Calculated properties

We ran HSE06 hybrid DFT on Sn2CuIrRhZr2Li (P-4m2) and found that its theoretical direct band gap is 1.34 eV.
When alpha-TiO is calculated with GGA-PBEsol, the bulk elastic modulus is 213 GPa.
We ran r2SCAN with the gap of HSE06, with independent particles on RhVO4 (Pnc2) (gap: HSE06, wavelength: 365, period: 100, width: 30, height: 150) and found that its index of refraction of the film at 365 nm is 2.68 and its Im(ñ) of the film at 365 nm is 1.74.
We ran r2SCAN meta-GGA on LaNiGa2 intermetallic (Cmcm) and found that its r2SCAN resistivity of a square wire of width 8 nm at 300 K is 52.8 μΩ cm.
We ran G0W0@r2SCAN (with r2SCAN's spin-orbit coupling added) on HgGe3Si4As2 (C2) and found that its theoretical lowest direct G₀W₀ quasiparticle gap including SOC is 1.25 eV and its theoretical G0W0+SOC direct–fundamental gap difference is 0.24 eV.
We ran isotropic Eliashberg theory in r2SCAN on Ta2B2C (R-3m) and found that its r2SCAN superconducting transition temperature from isotropic Eliashberg theory is 6.1 K.
We ran r2SCAN meta-GGA on the (1 1 0) wurtzite-derived TiZnN2 surface and found that its specific surface energy is 1.67 J m-2.
When Mg2LiNTe (P4/mmm) is calculated with r2SCAN meta-GGA, the enthalpy of formation is -0.90 eV per atom.
We ran r2SCAN meta-GGA on V2MoN3 (P-62m) and found that its shear modulus μ is 258 GPa and its Young's modulus of elasticity is 625 GPa.
We ran r2SCAN+rVV10, averaged at 300 K on InZnCdOF5 (Cmm2) and found that its average hole effective mass is 3.52 m0.
When Ge2SeS (Pmc2_1) is calculated with r2SCAN+rVV10, the V/N is 22.4 A^3/atom.
We ran an independent-particle absorption spectrum (r2SCAN, shifted to HSE06's gap) on silver uranium sulfide (AgUS3) (C2/m) and found that its theoretical blueshift of the optical absorption onset from the electronic band gap is 0.13 eV, its birefringence Δn at 589 nm is 0.534 and its optical constant n at 589 nm is 3.11.
We ran r2SCAN+rVV10 on the (0 0 1) β-GeS2 surface (P2_1/c) and found that its specific surface energy is 0.10 J m-2.
We ran r2SCAN meta-GGA on the (3 0 1) surface of copper aluminum sulfide (Cu4AlS5) (I-4) and found that its specific surface energy is 0.63 J m-2.
We ran r2SCANh on HgAs2O6 (P-31m) and found that its V/N is 11.4 A^3/atom. In the lab, HgAs2O6 (P-31m) shows a volume of 11.28 Å³/atom (293 K, diffraction).
When beryllium tungsten oxide (Be4WO7) (F-43m) is calculated with r2SCAN meta-GGA, the V/N is 9.1 A^3/atom.